DFT results

Hf2PtNiGe2 [P-4m2], +2% biaxial strain in the (001) plane, other dimensions held; PET-MAD-S 1.6 (machine-learned potential) (remark: without LO-TO splitting); ω_max(Γ) 225 1/cm
CoF2 [P42/mnm], +1.6% biaxial strain in the (001) plane, other dimensions held; DFT (LDA) (remark: without LO-TO splitting); ω_max(Γ) 458 1/cm
Cs₂TeCl₃Br₃ [R3m]; DFT-PBE (remark: without LO-TO splitting); ω_max(Γ) 252 1/cm
ZrTi₂ [P6/mmm]; SevenNet-0 (machine-learned potential) (remark: without LO-TO splitting); ω_max(Γ) 135 1/cm
fluorite-type CoSi₂; DFT-PBEsol (remark: without LO-TO splitting); ω_max(Γ) 345 1/cm
Si₄GeCSn₂ [Pm]; DFT-PBEsol (remark: without LO-TO splitting); ω_max(Γ) 628 1/cm
SnPtSe₂S₂, free-standing 2D crystal, strained +4.5% along both in-plane axes; MACE-MPA-0+D3(BJ) (machine-learned potential) (remark: without LO-TO splitting); ω_max(Γ) 295 1/cm
Be₃HgO₄ [I4̄2m]; DFT-PBE (remark: without LO-TO splitting); ω_max(Γ) 668 1/cm
RuNiGe₄ [R3̄m]; SevenNet-l3i5 (machine-learned potential) (remark: without LO-TO splitting); ω_max(Γ) 237 1/cm
ordered In₀.₅Ga₀.₅N [P3m1], (101̄0) in-plane biaxial strain of +1.5%; PET-MAD-S 1.6 (machine-learned potential) (remark: without LO-TO splitting); ω_max(Γ) 639 1/cm
ZnSiN₂ [P3m1], (0001) in-plane biaxial strain of +2.4%; DFT (LDA) (remark: without LO-TO splitting); ω_max(Γ) 994 1/cm
Mg₂AsBr [R3m]; PET-OMat-S+D3(BJ) (machine-learned potential) (remark: without LO-TO splitting); ω_max(Γ) 340 1/cm
alpha-GeTe [R3m]; PET-MAD-S 1.6 (machine-learned potential) (remark: without LO-TO splitting); ω_max(Γ) 147 1/cm; vs observed: highest zone-centre phonon 127 cm⁻¹ (rhombohedral ferroelectric, Raman scattering)
Sn₂ScNbO₆ [P4/mmm]; SevenNet-0 (machine-learned potential) (remark: without LO-TO splitting); ω_max(Γ) 709 1/cm
half-Heusler MgNiBi, under an applied pressure of 2 GPa; DFT (LDA) (remark: without LO-TO splitting); ω_max(Γ) 245 1/cm
Ti₂HfCN₂ [P3m1]; SevenNet-l3i5 (machine-learned potential) (remark: without LO-TO splitting); ω_max(Γ) 572 1/cm
W₂MoS₆ [P3m1], (0001) plane strained biaxially by +3%, remaining dimensions unchanged; rVV10 (remark: without LO-TO splitting); ω_max(Γ) 427 1/cm
NiAs-type PtSn; PET-OMAD-S (machine-learned potential) (remark: without LO-TO splitting); ω_max(Γ) 187 1/cm
ordered In₀.₅Al₀.₅Sb [P4̄m2], (001) in-plane biaxial strain of -0.75%; DFT-PBEsol (remark: without LO-TO splitting); ω_max(Γ) 313 1/cm
MgZnO2 [R-3m], -2% uniaxial strain along [0001]; DFT-PBEsol (remark: without LO-TO splitting); ω_max(Γ) 618 1/cm
MgCoO2 [R-3m]; PET-OMat-S (machine-learned potential) (remark: without LO-TO splitting); ω_max(Γ) 542 1/cm
InGa₂Sb₃As₂P₄ [P1]; PET-MAD-S 1.6 (machine-learned potential) (remark: without LO-TO splitting); ω_max(Γ) 362 1/cm
ordered InSe₀.₇₅S₀.₂₅ [P3m1]; PBE+D3(BJ) (remark: without LO-TO splitting); ω_max(Γ) 260 1/cm
Ba₃Nb₂SnO₉ [Cmmm]; SevenNet-l3i5 (machine-learned potential) (remark: without LO-TO splitting); ω_max(Γ) 572 1/cm